{"formula": "FeAu₃", "sg": "P4/mmm, tetragonal", "xc": "r²SCAN", "calculated density [g cm⁻³]": 16.19, "E_hull (compound itself excluded from the hull) [meV/atom]": 122, "cohesive energy per atom [eV/atom]": 3.61, "DOS at the Fermi level [per eV per atom]": 0.61}
{"formula": "Ba₂SnS₄", "sg": "P2₁/c, monoclinic", "xc": "r2SCAN+rVV10", "cell volume per atom [Å^3/atom]": 28.7, "measured": "Ba2SnS4 (Pna21): volume 29.54 Å³/atom (diffraction)"}
{"formula": "Cd₂Ge₂As₃P", "sg": "C2, monoclinic", "case": "(301̄) surface plane", "xc": "r²SCAN", "specific surface energy [J m-2]": 0.62}
{"formula": "hexavanadium tridecaoxide", "sg": "P1̄, triclinic", "xc": "HSE", "maximum local magnetic moment [Bohr magnetons]": 0.71, "magnetic polarization J [T]": 0.00, "FM stabilisation energy against the most favourable competing order [meV per magnetic atom]": -21}
{"formula": "ZnGaPS", "sg": "R3m, rhombohedral", "xc": "HSE", "computed direct gap Eg^dir [eV]": 2.85, "computed band gap including spin-orbit coupling [eV]": 2.75}
{"formula": "gold sesquioxide", "sg": "Fdd2, orthorhombic", "xc": "r²SCAN", "total magnetic moment per atom [Bohr magnetons per atom]": 0.00}
{"formula": "Ti₃SnN", "sg": "Pm3̄m, cubic", "xc": "r²SCAN", "heat of formation [eV/atom]": -0.98}
{"formula": "Mg2Si", "sg": "Fm-3m", "xc": "r²SCAN", "calculated density [g cm⁻³]": 2.01, "E_hull (compound itself excluded from the hull) [meV/atom]": -87, "cohesive energy per atom [eV/atom]": 2.90, "measured": "density 2 g/cm³ (300 K, X-ray)"}